* Cd4SSe2Te (space group R3m): optB88-vdW N(E) within ~0.2 eV of EF 0.200 states/eV per atom
* ordered In0.6Al0.4P (space group No. 44): sX-LDA calculated energy band gap 1.74 eV [experiment: In0.6Al0.4P (alloy, P63mc): band gap 2.23 eV (nanostructure, 300 K, photoluminescence)]
* La6As2Se3S (space group C2): DFT (r2SCAN) (remark: without LO-TO splitting) highest-frequency Γ mode without LO–TO splitting 224 cm^-1
* ordered Zn0.5Cd0.5Se0.75Te0.25 (space group No. 6): HISS calculated energy band gap 1.45 eV